Computed values

Compound & Symmetry & Case & experimental value & Method & Remark & Result \\
\hline
ZrSi7C8 & P3m1 & - & - & GFN1-xTB (tight binding) & - & calculated smallest direct gap 1.059 eV \\
monoclinic Ge$_3$Si & C2/m, monoclinic & - & - & r²SCAN & - & lowest zone-center optical phonon frequency (negative if imaginary) 92.64 1/cm \\
orthorhombic potassium aurate(III) (KAuO$_2$) & Cmcm, orthorhombic & - & KAuO2 (Pmmm): volume 15.75 Å³/atom (diffraction) & PET-MAD-S 1.6+D3(BJ) (machine-learned potential) & - & V/N 19 Å³ per atom \\
trigonal Zn$_6$SSe$_3$Te$_2$ & P3m1, trigonal & - & - & PET-OMat-S (machine-learned potential) & - & G$_{Hill}$ 24.98 GPa; Young's modulus E in the Hill approximation 64.44 GPa; C$_{11}$ 89.93 GPa; C$_{12}$ 33.43 GPa; C$_{13}$ 28.58 GPa; C$_{33}$ 99.22 GPa \\
monoclinic PtMoTe$_4$ & P2/m, monoclinic & - & - & r²SCAN+rVV10 & - & formation energy -0.2 eV/atom \\
Ga4AlAs3Sb2 & Cm & +1.6% biaxial strain in the (001) plane & - & GGA-PBE & - & maximum distance from Al to its first-shell neighbors 2.691 Å; lattice strain perpendicular to the (001) planes -1.077 % \\
hexagonal Y$_3$Co$_8$Sn$_4$ & P6$_3$mc, hexagonal & - & - & GGA-PBE & - & V/N 17 Å³ per atom \\
tetragonal niobium monoarsenide (NbAs) & I4$_1$md, tetragonal & - & - & PW91 & doubtful: it includes the strain energy of another functional's geometry & formation energy -0.7 eV/atom \\
rhombohedral InAlO$_3$ & R32, rhombohedral & (0001) in-plane biaxial strain of -4.5% & - & GGA-PBEsol & - & E(ε) − E(0) 61.33 meV atom⁻¹; mean in-plane stress (negative in compression) -21.18 GPa \\
monoclinic Ga$_4$S$_3$Se$_3$ & P2/m, monoclinic & - & - & r²SCAN+D3(BJ) & doubtful & DOS near E$_F$ (about ±0.2 eV) 0.049 states/eV per atom \\
rhombohedral TiNbCo$_4$ & R$\bar{3}$m, rhombohedral & under +0.75% shear between [1$\bar{1}$00] and [0001] & - & PET-OMat-S (machine-learned potential) & - & E(ε) − E(0) 0.217 meV atom⁻¹; shear stress τ 0.732 GPa \\
monoclinic Ca$_2$ZnGe$_3$H$_2$ & Pm, monoclinic & (100) in-plane biaxial strain of +1.6% & - & GGA-PBEsol & - & V/N 18 Å³ per atom \\
anatase-type SnO2 & I41/amd & -2% uniaxial strain along [110] & SnO2 (P42/mnm): band gap 3.5 eV (n-type electrode) & HSE06@PBE & - & calculated smallest direct gap 3.620 eV \\
trigonal ScGe$_2$SbTe$_5$ & P3m1, trigonal & - & - & GLLB-SC & - & electron band mass 0.58 m₀ \\
hexagonal MoSiC$_2$ & P6$_3$mc, hexagonal & (0001) in-plane biaxial strain of -1% & - & GGA-PBE & without LO-TO splitting & ω$_{max}$(Γ) 786 1/cm \\
rhombohedral Y$_2$NiAlO$_6$ & R$\bar{3}$, rhombohedral & (0001) in-plane biaxial strain of +1% & - & SevenNet-0 (machine-learned potential) & - & E(ε) − E(0) 1.894 meV atom⁻¹; mean in-plane stress (negative in compression) 2.810 GPa \\